Simulation summary

GeO4Si (space group P1, #1) | GGA-PBEsol | enthalpy of formation: -2.21 eV per atom
perovskite BaS3Zr | r2SCAN meta-GGA | cell length a: 7.129 Å | lattice parameter b: 10.03 Å | cell length c: 7.035 Å | volumetric mass density: 4.289 g/cm3 | average distance from each atom to its closest neighbor: 2.672 Å | shortest nearest-neighbor distance: 2.546 Å [measured: a = 7.053, b = 9.973 Å (orthorhombic distorted perovskite (GdFeO3 type), powder, Pnma setting, X-ray diffraction, on the paper's own axes)]
La3N4Y (space group Pm-3m, #221) | MACE-MPA-0 (machine-learned potential) | volume per atom: 17.8 Å³/atom
thiospinel Co2S4Zn, point defect F(i)^×, calculated in a cell of 28 atoms | GGA-PBEsol (remark: doubtful: the moment doesn't fit the electron count, so bands are partly filled on this k-mesh) | M_tot per cell: 0.785 μB | largest atomic spin magnetic moment: 0.554 μB
CdMn2Si (space group P4/mmm, #123), (110) face, 5.8 Å thick film | GGA-PBEsol | magnetic moment per atom: 1.33 μB/atom
Zn2Ge2As3P (space group C2) | PET-OMat-S (machine-learned potential) | G_VRH: 40.12 GPa | polycrystalline Young's modulus (Hill): 98.95 GPa | ω_max(Γ) of the simulation cell: 338.1 1/cm | ΔE_mix vs. I-42d ZnGeAs2 and I-42d ZnGeP2: 4.126 meV atom⁻¹ | Poisson's ratio from the Hill-averaged bulk and shear moduli: 0.233 | v_L (polycrystal): 4.872 km/s
BiLi5 (space group R32, #155), (10-10) face, 4.5 Å thick film | GGA-PBE | density of states N(E) averaged over approximately E_F ± 0.2 eV: 0.412 states/eV per atom
beta-NOTa (space group P2_1/c, #14), (010) face, 10.1 Å thick film | HSE06@PBE | ionization potential (IP): 4.02 eV
LaNaNi4Si2 (space group P-6m2, #187), point defect La(i)^×, calculated in a cell of 32 atoms | r2SCAN meta-GGA | density of states N(E) averaged over approximately E_F ± 0.4 eV: 0.591 states/eV per atom
CaF12Mg7O2 (space group Pm, #6) | DFT-LDA (remark: doubtful: the cell isn't fully relaxed) | ΔE_mix vs. P42/nmc Mg4OF6 and P42/nmc Ca4OF6: 16.00 meV atom⁻¹
Ag5CuSn2 (space group Pm), Au substituting for Ag (site 3 of 5), 10% Au | GGA-PBEsol | density of states N(E) averaged over approximately E_F ± 0.4 eV: 0.251 states/eV per atom
GaNO4 (space group I-4, #82), point defect Ge(Ga), on 1 of 4 sublattice sites | GGA-PBEsol | substitution energy: 1.37 eV
PtSiV, (110) surface slab, approximately 8 Å thick, indexed in the ordered unit cell, with Pb on the outermost Si sites | RPBE | ionization potential (IP): 4.23 eV
CuO2Sn (space group P4mm, #99) | rev-vdW-DF2+U (remark: doubtful) | density of states N(E) averaged over approximately E_F ± 0.2 eV: 0.419 states/eV per atom
Ga2N3Sc (space group Cmc2_1, #36) | GGA-PBEsol | volume per atom: 12.2 Å³/atom
W3MoSi8 (space group P2/m), Mn substituting for W (site 1 of 2), 1 in 6 | MACE-MPA-0 (machine-learned potential) | substitution energy: 0.46 eV